Fe3Pt3SbAs2 (P-62m) by r2SCAN -> net magnetic moment μ 1.01 μ_B/atom
tetragonal ZrO$_2$, N$_{\mathrm{O}}$ defect, 12.5% N by PBE -> lattice constant c 5.233 Å, ⟨d$_{NN}$⟩ (dopant site, 2-fold coordination) 2.161 Å, change in cell volume per atom 1.728 %
Pb2SSe (P2/m), (110) surface, 11.0 Å film by PBE0@PBE -> computed lowest direct bandgap 1.867 eV; vs observed: bulk PbS0.5Se0.5 (alloy, Fm-3m): band gap = 0.33 eV (300 K)
rhombohedral PdFe (No. 166), (11$\bar{2}$0) surface plane, 5.4 Å film by PBE -> work function φ 4.43 eV